First-principles data

Formula  Symmetry  Case  measured  Functional  Remark  Result
RbFeF$_6$  R$\bar{3}$m  -  -  B3LYP  -  computed band gap 4.01 eV
AgZn$_2$InO$_4$  I$\bar{4}$2m  -1% uniaxial strain along [110]  -  DFT-HSE06  -  volume 13.9 Å³/atom
LaYRhNi  Amm2  -  -  r²SCAN+rVV10  -  volume 21.5 Å³/atom
Y$_2$PtZn  Amm2  -  -  DFT-HSE06  -  density of states within about 0.2 eV of the Fermi level 0.657 states/eV per atom; mean Fermi velocity 3.886 10⁵ m/s
aluminum(III) oxide  Cmc2$_1$  +3% biaxial strain in the (001) plane, other dimensions held  unstrained Al2O3 (α, R-3c): band gap 8.7 eV (single crystal)  DD-r²SCANH  -  computed band gap 8.06 eV
YCrF$_6$  Fm$\bar{3}$m  -  -  r²SCAN+rVV10  -  largest spin moment on one atom 2.541 μB
LiCuInAlS4  I-4  -  -  DFT-r2SCAN  -  energy of formation -1.07 eV/atom
Rb$_2$CaMgSb$_2$  P$\bar{4}$m2  -  -  DFT-r2SCAN  -  lattice constant a 5.120 Å; lattice constant c 8.570 Å; density 3.539 g/cm³; mean distance to the nearest neighbour 3.316 Å
Ti2Ir  I4/mcm  on the lattice of Zr2Ir  -  DFT-HSE06  -  lowest optical phonon at the zone centre (negative if imaginary) 84.33 cm⁻¹
calcium metavanadate  C2/m  -4.5% biaxial strain in the (001) plane  -  TASK  -  computed smallest direct gap 3.736 eV
Sn$_6$STe$_5$  P$\bar{3}$m1  at 2 GPa  -  PET-OMat-S (machine-learned potential)  -  volume 30.0 Å³/atom
HgZn$_4$SeTe$_4$  Cm  +1.5% biaxial strain in the (001) plane, other dimensions held  -  DFT-PBEsol  without LO-TO splitting  top optical phonon 198 cm-1
HfNb$_2$N  P4/nmm  +3% biaxial strain in the (001) plane  -  OFR2  doubtful: the average over energy may be far from the value at the Fermi level itself, and can even change the other way  density of states within about 0.2 eV of the Fermi level 0.653 states/eV per atom
Ti$_4$GaC$_2$Se  P$\bar{6}$m2  -  -  SevenNet-l3i5 (machine-learned potential)  -  bulk modulus 140 GPa
Al2ZnGeO6  R3  -  -  HISS+SOC  -  lowest optical phonon at the zone centre (negative if imaginary) 142.3 cm⁻¹
VGaO$_2$  R$\bar{3}$m  -  -  DFT-r2SCAN  doubtful: the cells may be in different spin or electronic states, so their differences needn't come from the stated change  lowest optical phonon at the zone centre (negative if imaginary) 93.04 cm⁻¹
Ag$_4$I$_3$Br  I$\bar{4}$2m  -  -  DFT-r2SCAN  -  computed band gap 1.74 eV
Ga$_6$PAs$_4$Sb  Pmm2  -  -  DFT-r2SCAN  -  mean electron mass 0.05 m_e
chalcopyrite CuBS$_2$  -  +0.75% biaxial strain in the (100) plane  -  PET-OMAD-S (machine-learned potential)  -  energy relative to the unstrained cell 0.834 meV/atom; mean in-plane stress, positive in tension 1.291 GPa
NaIrSe$_2$  P$\bar{3}$m1  -  -  DFT-r2SCAN  -  hole mass (harmonic mean over directions) 0.954 m_e
ZrMoN  P4/nmm  -  -  BLYP  -  density of states within about 0.2 eV of the Fermi level 0.443 states/eV per atom
Cu  Fm-3m  -2% uniaxial strain along [001]  unstrained Cu (Fm-3m): volume 11.81 Å³/atom (diffraction)  MEAM (force field)  -  volume 11.8 Å³/atom
Ti$_2$HfIn  Cmmm  -  -  DFT-r2SCAN  -  density of states within about 0.4 eV of the Fermi level 1.068 states/eV per atom; highest zone-centre vibration of the computed cell 249.9 cm⁻¹
Fe3Al  Fm-3m  +3.6% biaxial strain in the (111) plane, other dimensions held  -  DFT-PBEsol  -  lowest optical phonon at the zone centre (negative if imaginary) 170.5 cm⁻¹
Pb$_3$SnSe$_4$  C2/m  -  -  BEEF-vdW  -  volume 30.4 Å³/atom
TaTiMn$_4$  F$\bar{4}$3m  -  -  DFT-PBEsol  -  lowest optical phonon at the zone centre (negative if imaginary) 142.1 cm⁻¹
LiYRhSb  F$\bar{4}$3m  -  -  DFT-PBEsol  -  lowest optical phonon at the zone centre (negative if imaginary) 137.8 cm⁻¹; mean lattice thermal conductivity at 300 K 6.694 W/(m K); mean lattice thermal conductivity at 300 K with a single isotope of each element 6.748 W/(m K); birefringence (extraordinary less ordinary index) 0.000
Zr3GeO8  I-42m  -2% biaxial strain in the (110) plane  -  DFT-HSE06  -  computed smallest direct gap 5.725 eV
BaSe$_2$Te  Cc  -  -  PET-MAD-S 1.6+D3(BJ) (machine-learned potential)  doubtful: it relaxed to a cell whose proportions differ from the given one's by over 8%  volume 36.5 Å³/atom
ScGaCu$_2$O$_4$  P$\bar{6}$m2  2 + 2 superlattice  -  revM11  -  computed band gap 8.56 eV
Ga$_3$Al$_2$BAs$_6$  P3m1  -  -  GFN1-xTB (tight binding)  without LO-TO splitting  top optical phonon 587 cm-1
Ga$_3$NAs$_2$  I$\bar{4}$m2  -  -  DFT-HSE06  -  computed band gap 0.27 eV